Simulation summary

Within PBE, MgZnGa4O8 in F-43m (at the lattice parameters of MgZnAl4O8) is found to have a Voigt–Reuss–Hill shear modulus of 76.40 GPa, an aggregate Young's modulus Y (VRH) of 208.5 GPa, a C11 of 312.8 GPa, a C12 of 227.3 GPa and a C44 of 112.7 GPa.

Within PBEsol, ScYN2 in P4/mmm (remark: doubtful) is found to have a Voigt–Reuss–Hill shear modulus of 140.5 GPa, an aggregate Young's modulus Y (VRH) of 336.7 GPa, a C11 of 371.6 GPa, a C12 of 93.58 GPa, a C13 of 90.93 GPa and a C33 of 381.1 GPa.

Within Stillinger-Weber (force field), Hg4SeTe3 in P3m1 is found to have a Voigt–Reuss–Hill shear modulus of 15.24 GPa, an aggregate Young's modulus Y (VRH) of 41.03 GPa, a C11 of 66.00 GPa, a C12 of 35.37 GPa, a C13 of 31.88 GPa and a C33 of 68.96 GPa.

In2Ga4AlP7 in Imm2 was studied in PET-OMat-S+D3(BJ) (machine-learned potential), where its Voigt–Reuss–Hill shear modulus equals 42.19 GPa, its aggregate Young's modulus Y (VRH) equals 107.0 GPa, its ν_VRH equals 0.269, its HV (empirical estimate) equals 6.370 GPa, its vL (polycrystal) equals 5.684 km s⁻¹ and its transverse elastic wave velocity in the polycrystal equals 3.197 km s⁻¹.

HfWSe2Te2 in P2/m was studied in MACE-MPA-0 (machine-learned potential), where its Voigt–Reuss–Hill shear modulus equals 17.17 GPa, its aggregate Young's modulus Y (VRH) equals 42.14 GPa, its ν_VRH equals 0.227, its vL (polycrystal) equals 2.423 km s⁻¹, its transverse elastic wave velocity in the polycrystal equals 1.440 km s⁻¹ and its Debye temperature derived from elastic moduli equals 160.4 K.

Within MACE-MPA-0 (machine-learned potential), PdCuSnBi in P3m1 is found to have a Voigt–Reuss–Hill shear modulus of 21.25 GPa, an aggregate Young's modulus Y (VRH) of 58.19 GPa, a C11 of 97.15 GPa, a C12 of 72.15 GPa, a C13 of 52.68 GPa and a C33 of 117.1 GPa.

TaNbSe5 in Cm was studied in MACE-MPA-0 (machine-learned potential) (remark: doubtful: it relaxed to a cell whose proportions differ from the given one's by over 8%), where its Voigt–Reuss–Hill shear modulus equals 11.43 GPa and its aggregate Young's modulus Y (VRH) equals 29.47 GPa.

Within EAM (force field), Mo7Ag in C2/m is found to have a Voigt–Reuss–Hill shear modulus of 107.9 GPa and an aggregate Young's modulus Y (VRH) of 277.1 GPa.

Within CHGNet 0.3.0 (machine-learned potential), CsCl-type VMn is found to have a Voigt–Reuss–Hill shear modulus of 32.72 GPa, an aggregate Young's modulus Y (VRH) of 92.89 GPa, a C11 of 242.7 GPa, a C12 of 167.5 GPa, a C44 of 29.82 GPa and a ν_VRH of 0.420.

V2PbGe in Pmmm was studied in PET-OMat-S (machine-learned potential), where its Voigt–Reuss–Hill shear modulus equals 40.53 GPa, its aggregate Young's modulus Y (VRH) equals 108.4 GPa, its ν_VRH equals 0.337, its vL (polycrystal) equals 4.254 km s⁻¹, its transverse elastic wave velocity in the polycrystal equals 2.110 km s⁻¹ and its Debye temperature derived from elastic moduli equals 272.0 K.

Measurements on InN (P63mc) find a C12 of 104 GPa (wurtzite, 300 K). Measurements on InN (P63mc) find a C11 of 225 GPa (film, grazing-incidence inelastic x-ray scattering), a C13 of 108 GPa (film, grazing-incidence inelastic x-ray scattering) and a C33 of 265 GPa (film, grazing-incidence inelastic x-ray scattering). wurtzite InN was studied in SevenNet-l3i5 (machine-learned potential), where its Voigt–Reuss–Hill shear modulus equals 50.50 GPa, its aggregate Young's modulus Y (VRH) equals 133.7 GPa, its C11 equals 197.1 GPa, its C12 equals 99.00 GPa, its C13 equals 82.71 GPa and its C33 equals 214.9 GPa.

Experimentally, FeF2 (P42/mnm) has a Debye temperature of 298 K (powder, bulk sample, from Mössbauer data, Mössbauer spectroscopy). FeF2 in P4_2/mnm was studied in PET-OMat-S (machine-learned potential), where its Voigt–Reuss–Hill shear modulus equals 33.15 GPa, its aggregate Young's modulus Y (VRH) equals 88.90 GPa, its ν_VRH equals 0.341, its vL (polycrystal) equals 5.815 km s⁻¹, its transverse elastic wave velocity in the polycrystal equals 2.858 km s⁻¹ and its Debye temperature derived from elastic moduli equals 408.5 K.

Within PBE, ilmenite-type MnNiO3 is found to have a Voigt–Reuss–Hill shear modulus of 98.59 GPa, an aggregate Young's modulus Y (VRH) of 252.4 GPa, a C11 of 343.6 GPa, a C12 of 131.0 GPa, a C13 of 124.9 GPa and a C33 of 282.6 GPa.

zinc-blende BeSe in F-43m was studied in PBEsol, where its Voigt–Reuss–Hill shear modulus equals 53.67 GPa, its aggregate Young's modulus Y (VRH) equals 131.4 GPa, its C11 equals 130.9 GPa, its C12 equals 53.75 GPa and its C44 equals 66.96 GPa.

Within MACE-MPA-0 (machine-learned potential), SrMgTi2O6 in Fm-3m is found to have a Voigt–Reuss–Hill shear modulus of 95.84 GPa, an aggregate Young's modulus Y (VRH) of 244.3 GPa, a C11 of 324.5 GPa, a C12 of 108.8 GPa, a C44 of 88.56 GPa and a ν_VRH of 0.275.

GaAlSb2 in P-4m2 was studied in PBE, where its Voigt–Reuss–Hill shear modulus equals 29.00 GPa, its aggregate Young's modulus Y (VRH) equals 72.18 GPa, its C11 equals 90.77 GPa, its C12 equals 17.33 GPa and its C13 equals 33.32 GPa.